At the r²SCAN+rVV10 level, monoclinic NaHf₂Te₄ (P2/m) shows a L* of 61, an a* coordinate in CIELAB color space of 8, a colour coordinate b* of 17 and a chroma C* of 18.
According to r2SCAN, tetragonal ZrIn₂Al (P4/mmm) has a volume per atom of 21 Å3/atom.
At the r2SCAN level, tetragonal Cu₂Au₆Ga (P4₂/mnm) shows a theoretical band-gap energy (incl. SOC) of 0.00 eV.
According to HSE06, Li2SrSiSe4 (I-42m) has a theoretical min. direct gap of 2.84 eV and a theoretical band-gap energy (incl. SOC) of 2.83 eV.
According to r2SCAN, orthorhombic LaPt₂Si (Cmcm) (remark: metallic, and in good metals electrons carry most of the heat) has a B/G of 4.42, a longitudinal sound velocity of 3.88 km/s, a transverse speed of sound of 1.62 km/s, a mean sound speed of 1.83 km/s, a Debye temperature of 201 K and a minimal lattice thermal conductivity (k_min) of 0.54 W m⁻¹ K⁻¹. In experiments on it, the Debye temperature is 225 K (polycrystal, calorimetric, low-temperature specific heat).
According to r2SCAN, tetragonal Fe₂PtGa (P4/mmm) has a L* of 80, an a* coordinate in CIELAB color space of 0.00, a colour coordinate b* of 6 and a chroma C* of 6.
According to r2SCAN, orthorhombic Y₃Zn₂Si₃ (Cmcm) has a minimum Si–Si interatomic distance of 2.31 Å, a NN Zn–Si separation of 2.38 Å and a NN Y–Si separation of 2.91 Å.
At the r²SCAN+rVV10 level, triclinic C₁₈H₂₂CuN₄O₈S₂ (P-1) shows a mean N Bader volume of 12.5 Å3, a mean H Bader volume of 5.0 Å3, a mean Cu Bader volume of 10.8 Å3, a mean C Bader volume of 9.2 Å3, a mean O Bader volume of 17.2 Å3 and a mean S Bader volume of 5.0 Å3.